| Formula | Symmetry | Case | observed | Functional | Remark | Theoretical band gap [eV] |
|---|---|---|---|---|---|---|
| MnFe2Pt intermetallic | I4/mmm | - | - | HSE12s | not the ground state | 0.0 |
| AlMgZnSbO6 | R3 | - | - | r²SCAN | - | 3.5 |
| BiCuF2S | Cmcm | (100)-oriented surface, 5.8 Å film | - | GGA-PBEsol | - | 2.0 |
| CGe3Si | Cm | (010)-oriented surface, 3.7 Å film | - | HSE | - | 1.1 |
| hafnium tin oxide (HfSnO4) | P2/c | (010)-oriented surface, 11.5 Å film | - | HSE | - | 4.5 |
| calcium aluminum selenide (CaAl2Se4) | - | (100) thin film, about 7 Å thick (on the ordered crystal's own axes), with S for the outermost Se | - | LDA | - | 3.0 |
| RuRh2NiAl4 | Amm2 | - | - | r²SCAN | - | 0.0 |
| Zr2S3 | C2/m | (010) surface, 5.4 Å film | - | HSE | - | 0.0 |
| gallium aluminum oxide (Ga2Al3O8) | C2/m | (100)-oriented surface, 13.5 Å film | - | HSEsol | - | 0.0 |
| HfRhPtIn intermetallic | I-4m2 | (100)-oriented surface, 4.2 Å film | - | r2SCAN+SOC | - | 0.0 |
| NaHCl2 | C2/m | - | - | DD-r2SCANH | - | 9.0 |
| AsN2O2Sb | P1 | - | - | HSE | - | 3.1 |
| RhBi2 intermetallic | P-1 | - | RhBi2 (phase not stated): band gap = 0 eV (a metal, no gap) | r²SCAN | - | 0.0 |
| Mn2ZrWO8 | Cmmm | (010) surface, 7.0 Å film | - | r2SCAN+rVV10 | not the ground state | 1.1 |
| B2CHoNi2 | I4/mmm | - | band gap = 0 eV (a metal, no gap) | PBEsol+DMFT | 4f levels left out | 0.0 |
| wurtzite CdSe | - | (10-10)-oriented surface, 11.2 Å film | bulk CdSe (hexagonal, P63mc): band gap = 1.74 eV | HSE06@PBE | - | 1.9 |
| magnesium cadmium mercury selenide (Mg2CdHgSe4) | Cm | (010)-oriented surface, 10.7 Å film | - | HSE | - | 2.4 |
| MnCoFe3Ni3 intermetallic | I4mm | - | - | HSE03 | - | 0.0 |
| Hf3ZrC2Sn2 | P3m1 | (11-20) surface, 5.0 Å film | - | HSE | - | 0.0 |
| ZrNbMn4 intermetallic | P-3m1 | - | - | PBEsol+DMFT | - | 0.0 |
| manganese aluminum oxide (Mn2AlO6) | P-31m | - | - | r²SCAN | - | 0.0 |
| WIr5Al4 | P4/mmm | (110) surface, 8.2 Å film | - | GGA-PBEsol | - | 0.0 |
| Be2Ge2PSb3 | C2 | - | - | HSE | - | 0.6 |
| AlAs2In4P3 | I-4m2 | - | - | HSE | - | 1.4 |
| TaPd2 intermetallic | Immm | - | - | HSE | - | 0.0 |
| HfZr2Zn3 intermetallic | P4/mmm | (101)-oriented surface, 12.4 Å film | - | r²SCAN | - | 0.0 |
| potassium vanadium oxide (K3VO4) | I-42m | (100)-oriented surface, 13.9 Å film | - | HSE | - | 4.2 |
| cobalt zirconium niobium germanide (Co4ZrNbGe4) | Cmmm | - | - | GGA-PBEsol | - | 0.0 |
| CsHO | Pnma | (100)-oriented surface, 8.8 Å film | - | r2SCAN+rVV10 | - | 3.3 |
| TaNb4Ga3 intermetallic | I4/mcm | (101)-oriented surface, 11.3 Å film | - | GAM | - | 0.0 |
| Mg2Pd5Al intermetallic | Pbam | (100)-oriented surface, 13.5 Å film | - | HSE | - | 0.0 |
| ruthenium oxide (RuO2) | P42/mnm | (110)-oriented surface, 9.5 Å film | bulk RuO2 (P42/mnm): band gap = 0 eV (a metal, no gap) | HSEsol | - | 0.0 |